Calculated properties

Formula, Symmetry, Case, Method, Remark, Result, experiment
NbWS4, -, "sheet, biaxially strained in plane by +1%", LDA, -, workfunction 6.20 eV, -
VTaNbC3, P3m1, -, PET-OMat-S (machine-learned potential), -, volume 10.6 Å^3/atom, -
hafnium silicate, P2, -, GGA-PBEsol, -, calculated density 4.844 g/cm^3; mean NN distance 1.713 Å; a-axis length 5.854 Å; lattice constant b 5.578 Å; unit-cell edge length c 8.676 Å; lattice angle β of the conventional cell 100.9 deg, HfSiO4 (phase not stated): density 6.97 g/cm³
SrCaPb2O6, P4/mmm, -, LDA, -, calculated density 7.279 g/cm^3; mean NN distance 2.259 Å; a-axis length 5.905 Å; unit-cell edge length c 4.175 Å; mean bond length between the Pb site and its 6 nearest neighbours 2.088 Å, -
ZnBi2GeO6, R3, -, GGA-PBEsol, -, calculated density 8.877 g/cm^3; mean NN distance 2.007 Å; a-axis length 5.555 Å; unit-cell edge length c 13.69 Å; mean bond length between the Ge site and its 6 nearest neighbours 1.925 Å, -
ScSi2TaO8, I-4m2, +2% axial strain along [001] at fixed cross-section, optB86b-vdW, -, calculated direct band gap 3.715 eV, -
Nb3TaO8, C222, pressurized to 16 GPa, PET-OMAD-S (machine-learned potential), -, volume 10.9 Å^3/atom, -
cristobalite-type boron arsenate, -, ε_biax = +1.5% in the (110) plane, GGA-PBEsol, -, strain along the (110) plane normal -1.008 %, -
21R-SiC, R3m, -, PET-MAD-S 1.6 (machine-learned potential), -, volume 10.4 Å^3/atom, SiC (P3m1): volume 10.34 Å³/atom (diffraction)
BiSeBr, Pnma, +0.8% uniaxial strain along [100], PBE+D3(BJ), -, volume 29.2 Å^3/atom, -
fcc niobium, -, -, GGA-PBE, -, N(E) within ~0.2 eV of E_F 1.504 states/eV per atom; mean Fermi velocity ⟨v_F⟩ 5.077 10⁵ m/s; energy relative to bcc 322.9 meV per atom, -
L21 MnNi2Sb, -, -, GGA-PBEsol, -, total magnetic moment per atom 0.96 Bohr magnetons per atom, saturation moment per atom 0.805 μB (low-temperature magnetization)
Na2KTlF6, Fm-3m, -, PBE+U, -, calculated energy band gap 3.48 eV, -
PtSb2, P-3m1, -, PBE+D3(BJ), -, lowest zone-center optical phonon frequency (negative if imaginary) 113.5 cm^-1, -
Ti4InAlC2, P-6m2, -, GGA-PBEsol, -, a-axis length 3.075 Å; unit-cell edge length c 13.83 Å; calculated density 5.240 g/cm^3; mean NN distance 2.306 Å; shortest center-to-vertex distance in the C coordination polyhedron 2.092 Å; longest C–neighbour distance in the first coordination sphere 2.107 Å, -
C14 ScOs2, -, uniaxial strain ε = +1.5% along [1-100], r²SCAN, -, N(E) within ~0.4 eV of E_F 0.852 states/eV per atom, -
CrMoO6, -, sheet, PET-MAD-S 1.6 (machine-learned potential), -, lowest zone-center optical phonon frequency (negative if imaginary) 78.15 cm^-1, -
zinc blende cadmium selenide, -, -, GGA-PBE, -, VRH Poisson's ratio 0.350; aggregate compressional wave velocity V_P 3.488 km/s; transverse sound velocity v_t of the polycrystalline aggregate 1.677 km/s; θ_D^el 181.0 K, "CdSe (P63mc): Poisson's ratio 0.37, longitudinal speed of sound 3.63 km/s, Debye temperature 181 K; CdSe (hexagonal, class 6mm, P63mc): transverse speed of sound 1.54 km/s (piezoelectrically stiffened shear mode v4D)"
HfGe2SiO8, Pm, "+1.6% biaxial strain in (001), no Poisson relaxation", GGA-PBEsol, -, calculated direct band gap 1.600 eV, -
HfNbO4, P-4m2, -4.5% axial strain along [100] at fixed cross-section, GGA-PBEsol, -, N(E) within ~0.2 eV of E_F 0.687 states/eV per atom; uniaxial stress σ (positive in tension) -18.97 GPa, -
FeRe2CSn, P4/mmm, -, GGA-PBE, not the ground state, calculated energy band gap 0.00 eV, -
SnPtS2Te2, P2/m, -, GGA-PBEsol, -, volume 24.1 Å^3/atom, -
KScTi2O6, Amm2, pressurized to 10 GPa, r²SCAN, -, volume 11.1 Å^3/atom, -
Ga4TeSe2S, P3m1, -, PBE+D3(BJ), -, calculated energy band gap 0.37 eV, -
MnZrO3, R-3, -0.8% uniaxial strain along [1-100], GGA-PBEsol, -, mean transverse normal strain 0.309 %, -
antiperovskite MgCo3C, Pm-3m, -, GGA-PBE, -, total magnetic moment per atom 0.21 Bohr magnetons per atom, -
alpha-ZrNI, Pmmn, -, PBE+D3(BJ), without LO-TO splitting, highest optical phonon frequency at Γ 628 cm^-1, -
CsCu2I3, Cmcm, "+2.25% biaxial strain in (010), no Poisson relaxation", GGA-PBEsol, -, reciprocal of the direction-averaged inverse hole effective mass 1.217 m0; energy difference ΔE with respect to the unstrained lattice 3.933 meV per atom; mean in-plane stress σ_∥ (positive = tensile) 0.813 GPa, -
NiAs-type chromium monotelluride, P63/mmc, ε_biax = -3% in the (0001) plane, LDA, -, total magnetic moment per atom 1.70 Bohr magnetons per atom, unstrained CrTe (P63/mmc): saturation moment per atom 1.2 μB (extrapolated to 0 K)
Co2NiCu2, R3m, -, LDA, doubtful: it includes the strain energy of another functional's geometry, ΔH_f 0.04 eV per atom, -
MgZnO2, P3m1, "P3m1 ordering, 50% unlike pairs", GGA-PBE, -, volume 12.3 Å^3/atom, -
HfSeTe, -, sheet, GGA-PBEsol, -, mean NN distance 2.737 Å; thickness t measured between outermost atomic centres 3.508 Å; a-axis length 3.721 Å; mean bond length between the Hf site and its 6 nearest neighbours 2.777 Å, -